Simulation summary

PBE predicts that NiAs-type MoN has a C33 of 569.5 GPa, a C44 of 81.30 GPa, a Poisson's ratio (Voigt–Reuss–Hill average) of 0.342, a speed of sound (longitudinal, polycrystalline) of 7.462 km/s, a transverse elastic wave velocity in the polycrystal of 3.659 km/s and a Debye temperature from elastic wave velocities of 563.5 K.

Experiment gives CdS (P63mc) a C33 of 93.6 GPa (hexagonal, single crystal, constant electric field), a C44 of 15 GPa (hexagonal, class 6mm), a Poisson's ratio of 0.364 (isotropic average of measured elastic constants), a longitudinal speed of sound of 4.5 km/s (300 K), a transverse speed of sound of 1800 m/s (hexagonal, class 6mm, piezoelectrically stiffened shear mode v4D) and a Debye temperature of 219 K (wurtzite, 0 K). PBE predicts that wurtzite CdS (P63mc) has a C33 of 86.72 GPa, a C44 of 14.87 GPa, a Poisson's ratio (Voigt–Reuss–Hill average) of 0.356, a speed of sound (longitudinal, polycrystalline) of 4.090 km/s, a transverse elastic wave velocity in the polycrystal of 1.934 km/s and a Debye temperature from elastic wave velocities of 218.4 K.

rev-vdW-DF2 gives Pb3SeTe2 (P-6m2) (cell parameters taken from Ca3SeTe2) a C33 of 109.3 GPa and a C44 of 45.37 GPa.

rVV10 predicts that WTaTe4 (P-3m1) has a C33 of 50.27 GPa and a C44 of 13.53 GPa.

PBEsol predicts that Ca2Cl3Br (P-6m2) has a C33 of 116.1 GPa and a C44 of 3.93 GPa.

PBEsol gives InGa2P2As (I-4m2) a C33 of 112.2 GPa, a C44 of 53.55 GPa and a hole conductivity effective mass (directional harmonic mean) of 0.124 m₀.

r2SCAN gives In3NPAs (P3m1) a C33 of 148.7 GPa, a C44 of 27.06 GPa, a Poisson's ratio (Voigt–Reuss–Hill average) of 0.325, an empirical-model Hv of 4.411 GPa, a speed of sound (longitudinal, polycrystalline) of 4.491 km/s and a transverse elastic wave velocity in the polycrystal of 2.286 km/s.

PBEsol gives β-Mg3As2 (P-3m1) a C33 of 94.93 GPa, a C44 of 31.48 GPa, a Poisson's ratio (Voigt–Reuss–Hill average) of 0.286, a speed of sound (longitudinal, polycrystalline) of 5.311 km/s, a transverse elastic wave velocity in the polycrystal of 2.909 km/s and a Debye temperature from elastic wave velocities of 347.8 K.

In experiments on BN (cubic, F-43m), the Poisson's ratio is 0.15. r2SCAN+rVV10 gives r-BN (R3m) a C33 of 37.90 GPa, a C44 of 6.72 GPa and a Poisson's ratio (Voigt–Reuss–Hill average) of 0.217.

rev-vdW-DF2 predicts that BaAl2Te4 (I422) has a C33 of 64.60 GPa, a C44 of 19.31 GPa, a Poisson's ratio (Voigt–Reuss–Hill average) of 0.243, a speed of sound (longitudinal, polycrystalline) of 3.221 km/s, a transverse elastic wave velocity in the polycrystal of 1.876 km/s and a Debye temperature from elastic wave velocities of 188.2 K.

LDA gives Al2AsSb (P3m1) a C33 of 132.0 GPa, a C44 of 26.10 GPa, a Poisson's ratio (Voigt–Reuss–Hill average) of 0.280, an empirical-model Hv of 4.950 GPa, a speed of sound (longitudinal, polycrystalline) of 5.130 km/s and a transverse elastic wave velocity in the polycrystal of 2.837 km/s.

PBEsol gives Al3PAs2 (P3m1) (cell parameters taken from Ga3PAs2) a C33 of 153.2 GPa, a C44 of 36.52 GPa, a Poisson's ratio (Voigt–Reuss–Hill average) of 0.280, a speed of sound (longitudinal, polycrystalline) of 6.392 km/s, a transverse elastic wave velocity in the polycrystal of 3.535 km/s and a Debye temperature from elastic wave velocities of 420.0 K.

PBEsol gives Pb5Cl2Br8 (P4/n) a C33 of 36.53 GPa, a C44 of 12.08 GPa, a Poisson's ratio (Voigt–Reuss–Hill average) of 0.323, a speed of sound (longitudinal, polycrystalline) of 2.783 km/s, a transverse elastic wave velocity in the polycrystal of 1.424 km/s and a Debye temperature from elastic wave velocities of 154.0 K.

r2SCAN+rVV10 gives In2SeS (P-3m1) a C33 of 35.93 GPa, a C44 of 9.84 GPa and a Poisson's ratio (Voigt–Reuss–Hill average) of 0.271.

PBE gives CsRbBr2 (R-3m) a C33 of 16.12 GPa, a C44 of 8.24 GPa, a Poisson's ratio (Voigt–Reuss–Hill average) of 0.280, a speed of sound (longitudinal, polycrystalline) of 2.354 km/s, a transverse elastic wave velocity in the polycrystal of 1.301 km/s and a Debye temperature from elastic wave velocities of 119.8 K.

PBEsol gives Sc4GaN5 (R-3m) a C33 of 435.0 GPa, a C44 of 116.0 GPa, a Poisson's ratio (Voigt–Reuss–Hill average) of 0.243, a speed of sound (longitudinal, polycrystalline) of 8.945 km/s, a transverse elastic wave velocity in the polycrystal of 5.214 km/s and a Debye temperature from elastic wave velocities of 779.3 K.